NpSi [Pnma] by r2SCAN meta-GGA -> theoretical band-gap energy 0.00 eV
NiIn2S4 [Imma] by r2SCAN+rVV10 -> theoretical density 4.78 g/cm³, decomposition energy (negative if stable) -8 meV per atom, crystal binding energy relative to isolated atoms 3.91 eV atom⁻¹; vs experiment: NiIn2S4 (inverse spinel, Fd-3m): density = 4.8 g/cm³
CrFe3O6 [P-1] by r2SCAN+U -> μ_0M_s 0.23 T, energy change from FM to the most stable non-FM ordering -198 meV per magnetic atom
TlBI4 [I41/amd] by HSE06 hybrid DFT -> theoretical band-gap energy 3.35 eV
Li2RbBr3 [Cmc21] by r2SCAN meta-GGA -> ΔH_f -1.81 eV atom⁻¹
ScMn6Ga2Ge4 [P6/mmm] by DFT (PBE) -> net spin moment 0.83 μB/atom
Hf2LiN3 [Cmcm] by GW (G₀W₀@r2SCAN) -> theoretical band-gap energy 1.66 eV
LiCaCoF6 [P-31c] by r2SCAN meta-GGA -> ΔH_f -3.02 eV atom⁻¹
NiMnO5S [C2/m] by r2SCAN meta-GGA -> site magnetic moment (max.) 3.96 μB, μ_0M_s 0.34 T, energy change from FM to the most stable non-FM ordering -37.2 meV per magnetic atom
LiRbSiP2 [Cmme] by r2SCAN+rVV10 -> atomic volume 22.6 Å³ per atom
Zn2MgS3 [Imm2] by r2SCAN meta-GGA -> atomic volume 20.6 Å³ per atom
CrMnO4 [Cmcm] by r2SCAN+rVV10 -> ΔH_f -2.01 eV atom⁻¹
AuAgS [C2/c] by r2SCAN+rVV10 -> theoretical density 9.17 g/cm³, crystal binding energy relative to isolated atoms 3.44 eV atom⁻¹; vs experiment: AuAgS (petrovskaite): density = 9.44 g/cm³ (X-ray density)
Be3Co2Si [P63/mmc] by the learned potential PET-OMATPES, at its own relaxed structure and not DFT's -> MLIP-relaxed volume 8.98 Å³ per atom, E_f (MLIP energies, MLIP-relaxed geometries) -0.209 eV atom⁻¹, energy relative to competing phases from a machine-learning potential at its own optimized geometries 147 meV per atom
CuLaSiS4 [Ama2] by r2SCAN meta-GGA -> net spin moment 0.00 μB/atom
MnCrSi2P4 [Pc] by r2SCAN meta-GGA -> net spin moment 0.12 μB/atom
MnBe2I6 [Ibam], transition: Néel by r2SCAN+U+rVV10 fit to orders, mean field -> molecular-field Néel point (fit to ordered spin states) 438 K
MnLaO4 [I41/amd] by r2SCAN+U -> net spin moment 0.00 μB/atom
CoCuBi4O8 [P-4] by r2SCAN+U -> atomic volume 15.6 Å³ per atom
In2CuKSe4 [Cc] by HSE06 hybrid DFT -> theoretical E_g^dir 1.67 eV
SnMgSr [P63mc] by optB86b-vdW -> atomic volume 29.1 Å³ per atom; vs experiment: SnMgSr (Pnma): volume = 29.35 Å³/atom (diffraction)
Be2Rh2Eu [I4/mmm] by DFT (PBE) -> atomic volume 16.1 Å³ per atom
AgBa2O3 [Cmcm] by a learned potential, on a structure that the potential relaxed and DFT didn't -> MLIP-relaxed volume (no DFT relaxation) 21.50 Å³ per atom, formation energy from a machine-learning potential on its own relaxed structure without DFT relaxation -1.863 eV atom⁻¹, MLIP energy above competing phases (MLIP-relaxed structure, no DFT relaxation) 208 meV per atom
SnAgBa [P-6m2] by r2SCAN meta-GGA -> atomic volume 31.0 Å³ per atom
TaTlN2 [I-42d] by r2SCAN+rVV10 -> ΔH_f -0.68 eV atom⁻¹
Pd2Rh2Ti [Cmmm] by r2SCAN meta-GGA -> atomic volume 14.3 Å³ per atom
SrBaCs2I6 [P21/c], gap: HSE06 by the Bethe-Salpeter equation (on r2SCAN's bands) -> S_1 exciton binding energy (BSE) 0.982 eV, energy offset ΔE of the lowest optically bright exciton from the lowest singlet state 56 meV, offset above S_1 of the lowest singlet exciton that is not optically dark 0.000 meV, total oscillator strength f_tot of the first bright exciton 0.13 per nm³, lowest bright exciton oscillator strength for optimally polarised light 0.4 per nm³, E(S_1) − E(T_1) 126.6 meV
TiLiKS3 [C2/c] by HSE06 hybrid DFT -> theoretical band-gap energy 2.04 eV
Nb4BaO6 [P4/mmm] by r2SCAN meta-GGA -> incompressibility 203 GPa
CdAu2La [Fm-3m] by r2SCAN meta-GGA -> atomic volume 23.2 Å³ per atom
Al3SbSe4 [P21/m] by r2SCAN+rVV10 -> atomic volume 26.7 Å³ per atom
LuTlF6 [Amm2] by HSE06 hybrid DFT -> theoretical E_g^dir 4.17 eV